First-principles data

Crystal & Symmetry & System & Method & Calculated band gap [eV] & experiment \\
\hline
YSc2AlN4 & Cmme & - & r²SCAN & 0.8 & - \\
Li2Al2SiGe3O12 & P1 & uniaxial [100] strain of +0.8% & HSE06@PBE & 5.5 & - \\
Al3GaN4 & P3m1 & at 3 GPa & HSE06@PBE & 4.6 & Al0.75Ga0.25N (alloy, wurtzite, P63mc): band gap = 5.25 eV (film, 300 K, deep-UV photoluminescence) \\
Ag9InSn2 & P-6m2 & biaxial ε_∥ = -1.2%, (11-20) plane & PBE & 0.0 & - \\